First-principles data

Within PET-MAD-S 1.6 (machine-learned potential), Mo₂TaTi (Fm3̄m, cubic) is found to have a polycrystalline shear modulus in the Voigt-Reuss-Hill approximation of 47.33 GPa, a Hill-averaged Young's modulus of 130.1 GPa, a single-crystal elastic constant C11 of 251.9 GPa, a single-crystal elastic constant C12 of 133.8 GPa, a single-crystal elastic constant C44 of 40.81 GPa and a Poisson's ratio ν_H in the Hill approximation of 0.375.
Mo₂NbW (Fm3̄m, cubic) was studied in MACE-MPA-0 (machine-learned potential), where its polycrystalline shear modulus in the Voigt-Reuss-Hill approximation equals 122.5 GPa, its Hill-averaged Young's modulus equals 325.6 GPa, its single-crystal elastic constant C11 equals 570.5 GPa, its single-crystal elastic constant C12 equals 190.7 GPa, its single-crystal elastic constant C44 equals 90.65 GPa and its Poisson's ratio ν_H in the Hill approximation equals 0.329.
Within PET-MAD-S 1.6 (machine-learned potential), ordered Sc₀.₅In₀.₅N (R3m, rhombohedral) is found to have a polycrystalline shear modulus in the Voigt-Reuss-Hill approximation of 48.46 GPa, a Hill-averaged Young's modulus of 129.9 GPa, a single-crystal elastic constant C11 of 223.3 GPa, a single-crystal elastic constant C12 of 103.1 GPa, a single-crystal elastic constant C13 of 82.46 GPa and a single-crystal elastic constant C33 of 234.1 GPa.
Within PET-OMAD-S (machine-learned potential), AlB2-type scandium diboride (at a pressure of 10 GPa) is found to have a polycrystalline shear modulus in the Voigt-Reuss-Hill approximation of 205.3 GPa, a Hill-averaged Young's modulus of 464.4 GPa, a single-crystal elastic constant C11 of 528.5 GPa, a single-crystal elastic constant C12 of 66.16 GPa, a single-crystal elastic constant C13 of 82.84 GPa and a single-crystal elastic constant C33 of 384.7 GPa. As measured, ScB2 (P6/mmm) at ambient pressure has a Young's modulus of 480 GPa (experiment quoted from Levchenko et al.).
Within PET-OMat-S (machine-learned potential), rock salt scandium arsenide (Fm3̄m, cubic) is found to have a polycrystalline shear modulus in the Voigt-Reuss-Hill approximation of 50.32 GPa, a Hill-averaged Young's modulus of 125.6 GPa, a single-crystal elastic constant C11 of 187.8 GPa, a single-crystal elastic constant C12 of 30.75 GPa, a single-crystal elastic constant C44 of 37.07 GPa and a Poisson's ratio ν_H in the Hill approximation of 0.248.
rock salt magnesium selenide (Fm3̄m, cubic) was studied in DFT-PBEsol, where its polycrystalline shear modulus in the Voigt-Reuss-Hill approximation equals 44.58 GPa, its Hill-averaged Young's modulus equals 109.0 GPa, its single-crystal elastic constant C11 equals 127.9 GPa, its single-crystal elastic constant C12 equals 34.36 GPa, its single-crystal elastic constant C44 equals 43.18 GPa and its maximum zone-centre vibrational frequency of the computational cell equals 223.0 cm^-1.
Within PET-OMAD-S (machine-learned potential), SrLa3 (Pm-3m) is found to have a polycrystalline shear modulus in the Voigt-Reuss-Hill approximation of 7.39 GPa, a Hill-averaged Young's modulus of 19.85 GPa, a maximum zone-centre vibrational frequency of the computational cell of 104.1 cm^-1, an alloy formation energy referenced to the Fm3̄m phases of strontium and lanthanum of 148.6 meV per atom, a Poisson's ratio ν_H in the Hill approximation of 0.343 and a longitudinal sound speed in the polycrystalline material of 2.350 km/s.
Ge₂Si (I4₁/amd, tetragonal) was studied in DFT-PBEsol, where its polycrystalline shear modulus in the Voigt-Reuss-Hill approximation equals 54.87 GPa, its Hill-averaged Young's modulus equals 133.0 GPa, its single-crystal elastic constant C11 equals 158.6 GPa, its single-crystal elastic constant C12 equals 23.24 GPa and its single-crystal elastic constant C13 equals 49.74 GPa.
Within DFT-PBE, MgZnO2 (P4/mmm) is found to have a polycrystalline shear modulus in the Voigt-Reuss-Hill approximation of 87.73 GPa, a Hill-averaged Young's modulus of 222.3 GPa, a maximum zone-centre vibrational frequency of the computational cell of 481.1 cm^-1, a Poisson's ratio ν_H in the Hill approximation of 0.267, a longitudinal sound speed in the polycrystalline material of 7.356 km/s and a transverse acoustic velocity v_T in polycrystalline form of 4.147 km/s.
Within PET-OMat-S (machine-learned potential), ordered Ta₀.₄Nb₀.₆ (R3̄m, rhombohedral) is found to have a polycrystalline shear modulus in the Voigt-Reuss-Hill approximation of 20.37 GPa, a Hill-averaged Young's modulus of 58.83 GPa, a single-crystal elastic constant C11 of 196.9 GPa, a single-crystal elastic constant C12 of 155.4 GPa, a single-crystal elastic constant C13 of 166.2 GPa and a single-crystal elastic constant C33 of 200.8 GPa.
Within DFT-PBEsol, AgCu₃I₄ (P4̄3m, cubic) is found to have a polycrystalline shear modulus in the Voigt-Reuss-Hill approximation of 12.76 GPa, a Hill-averaged Young's modulus of 34.96 GPa, a maximum zone-centre vibrational frequency of the computational cell of 151.0 cm^-1, an enthalpy of mixing ΔH_mix from the F4̄3m end members CuI and AgI of 10.00 meV per atom, a Poisson's ratio ν_H in the Hill approximation of 0.370 and a longitudinal sound speed in the polycrystalline material of 3.215 km/s.
Al₃BN₂P₂ (P4̄m2, tetragonal) was studied in DFT (LDA), where its polycrystalline shear modulus in the Voigt-Reuss-Hill approximation equals 100.3 GPa, its Hill-averaged Young's modulus equals 247.1 GPa, its single-crystal elastic constant C11 equals 313.4 GPa, its single-crystal elastic constant C12 equals 41.62 GPa and its single-crystal elastic constant C13 equals 113.7 GPa.
B20 cobalt monosilicide was studied in PET-OMAD-S (machine-learned potential), where its polycrystalline shear modulus in the Voigt-Reuss-Hill approximation equals 120.0 GPa, its Hill-averaged Young's modulus equals 305.9 GPa, its single-crystal elastic constant C11 equals 380.4 GPa, its single-crystal elastic constant C12 equals 148.9 GPa, its single-crystal elastic constant C44 equals 122.9 GPa and its Poisson's ratio ν_H in the Hill approximation equals 0.275. In the lab, it shows a C11 of 354.3 GPa (single crystal, 6.5 K, sound velocities), a C12 of 131.3 GPa (single crystal, 300 K) and a C44 of 115.9 GPa (single crystal, 300 K).
gallium nitride was studied in DFT-PBEsol, where its polycrystalline shear modulus in the Voigt-Reuss-Hill approximation equals 106.9 GPa, its Hill-averaged Young's modulus equals 270.1 GPa, its single-crystal elastic constant C11 equals 345.2 GPa, its single-crystal elastic constant C12 equals 129.7 GPa and its single-crystal elastic constant C13 equals 94.11 GPa. Measurements on it find a shear modulus of 121 GPa (wurtzite, single crystal, indentation), a Young's modulus of 294 GPa, a C11 of 390 GPa (single crystal, 300 K), a C12 of 145 GPa (wurtzite) and a C13 of 106 GPa (wurtzite).
Within MACE-MPA-0 (machine-learned potential), Cu₂AgNi (P4/mmm, tetragonal) is found to have a polycrystalline shear modulus in the Voigt-Reuss-Hill approximation of 48.00 GPa, a Hill-averaged Young's modulus of 128.1 GPa, a single-crystal elastic constant C11 of 169.3 GPa, a single-crystal elastic constant C12 of 103.1 GPa, a single-crystal elastic constant C13 of 116.9 GPa and a single-crystal elastic constant C33 of 149.3 GPa.
Within DFT-PBEsol, half-Heusler PtLuSb is found to have a polycrystalline shear modulus in the Voigt-Reuss-Hill approximation of 54.20 GPa, a Hill-averaged Young's modulus of 140.5 GPa, a single-crystal elastic constant C11 of 179.8 GPa, a single-crystal elastic constant C12 of 82.35 GPa, a single-crystal elastic constant C44 of 58.18 GPa and a maximum zone-centre vibrational frequency of the computational cell of 175.4 cm^-1.